Calculated properties

orthorhombic Sr$_4$Pd$_8$InGa$_3$ intermetallic (No. 42) by r2SCAN meta-GGA -> atomic volume 22.4 Å³/atom
monoclinic scandium zinc selenide (Sc$_6$ZnSe$_5$) (No. 12) by r2SCAN meta-GGA -> atomic volume 20.5 Å³/atom
monoclinic Au$_2$CaIn$_8$Ir$_2$Sr$_3$ (No. 8) by DFT (PBEsol) -> atomic volume 23.7 Å³/atom
orthorhombic CoPd$_2$Ni$_5$ intermetallic (No. 71) by EAM (force field) -> atomic volume 12.3 Å³/atom
Sr3TiAl2O9 (P-3m1) by r2SCAN meta-GGA -> atomic volume 11.3 Å³/atom
monoclinic zirconium tantalum platinum germanide (ZrTa$_3$Pt$_2$Ge$_4$) (No. 8) by vdW-DF3-opt2 -> atomic volume 16.8 Å³/atom
orthorhombic Ti$_2$Pd$_3$ intermetallic (No. 63) by PET-MAD-S 1.6 (machine-learned potential) -> atomic volume 15.4 Å³/atom [observed: volume 15.33 Å³/atom (diffraction)]
ZnCd4S3Se2 (Immm) by MACE-MPA-0 (machine-learned potential) -> atomic volume 21.2 Å³/atom
monoclinic Ge$_6$S$_2$SeSn$_4$Te$_7$ (No. 6) by MACE-MPA-0 (machine-learned potential) -> atomic volume 28.4 Å³/atom
tetragonal Ca$_5$RhPd$_4$ intermetallic (No. 123) by r2SCAN+rVV10 -> atomic volume 20.6 Å³/atom
tetragonal lanthanum palladium oxide (La$_2$PdO$_2$) (No. 139) by DFT (PBEsol) -> atomic volume 19.9 Å³/atom
rhombohedral Sc$_4$Pd$_2$AgIn intermetallic (No. 166) by DFT (PBEsol) -> atomic volume 18.9 Å³/atom
monoclinic Cd$_5$HgS$_3$Te$_3$ (No. 8) by DFT (PBEsol) -> atomic volume 29.3 Å³/atom
monoclinic Cd$_4$HgSe$_4$Te$_4$Zn$_3$ (No. 8) by Stillinger-Weber (force field) -> atomic volume 28.5 Å³/atom
trigonal AlBN$_2$ (No. 156) by MACE-MPA-0 (machine-learned potential) -> atomic volume 8.3 Å³/atom
CmCdO2 (P4/mmm) by DFT (PBEsol) -> atomic volume 14.7 Å³/atom